DFT results

When SnSi$_{2}$Ge$_{3}$ (I$\bar{4}$m2, no. 119) is calculated with MACE-MPA-0 (machine-learned potential), the compression modulus is 64 GPa.
We ran r2SCAN on ordered GaP$_{0.5}$As$_{0.5}$ (Pmn2$_{1}$, no. 31) and found that its compression modulus is 81 GPa.
When MgSn$_{5}$O$_{6}$ (P4mm, no. 99) is calculated with SevenNet-0+D3(BJ) (machine-learned potential), the compression modulus is 25 GPa.
We ran PBE on CuPt-ordered InAs$_{0.5}$Sb$_{0.5}$ and found that its compression modulus is 41 GPa.
We ran MACE-MPA-0+D3(BJ) (machine-learned potential) on SrPbZr$_{2}$O$_{6}$ (Pmm2, no. 25) and found that its compression modulus is 138 GPa.
When Ga$_{3}$P$_{2}$As (Imm2, no. 44) (on the lattice of In3P2As) is calculated with PBE, the compression modulus is 18 GPa.
We ran optB88-vdW on B1 calcium sulfide and found that its compression modulus is 61 GPa. As measured, CaS (Fm-3m) has a bulk modulus of 64 GPa.
When open-framework silicon (Si24) is calculated with PBE, the compression modulus is 77 GPa. Measurements on it find a bulk modulus of 91 GPa (powder, synchrotron X-ray diffraction in a diamond anvil cell).
When ordered HgS$_{0.75}$Se$_{0.25}$ (P3m1, no. 156) (on the lattice of Cd4S3Se) is calculated with SevenNet-l3i5 (machine-learned potential), the compression modulus is 54 GPa.
We ran PET-OMat-S (machine-learned potential) on Cs$_{2}$PbGeCl$_{6}$ (P4/mmm, no. 123) and found that its compression modulus is 23 GPa.
When NbW6 (C2/m) is calculated with GFN1-xTB (tight binding), the compression modulus is 295 GPa.
When CsYAg$_{8}$ (C2/m, no. 12) is calculated with PET-OMat-S (machine-learned potential), the compression modulus is 13 GPa.
When In4P2AsBi (R3m) is calculated with SevenNet-l3i5 (machine-learned potential), the compression modulus is 43 GPa.
When SnGe2Te3 (P3m1) is calculated with LDA, the compression modulus is 42 GPa.
When TaMoB$_{4}$ (Pmmm, no. 47) is calculated with MACE-MPA-0 (machine-learned potential), the compression modulus is 271 GPa.
When Pt$_{3}$NiGeSi$_{3}$ (Pm, no. 6) is calculated with PET-OMat-S (machine-learned potential), the compression modulus is 161 GPa.